Benchmark for C14H14Cl2HgN2O (P-1)

Volume: measured: 11.55 Å³/atom (293 K, diffraction) | calculated: rVV10 10.87 Å³/atom; HSE06+D3 11.2 Å³/atom; PET-MAD-S 1.6+D3(BJ) (machine-learned potential) 10.97 Å³/atom; r2SCAN+D3(BJ) 10.89 Å³/atom; r2SCAN+rVV10 10.76 Å³/atom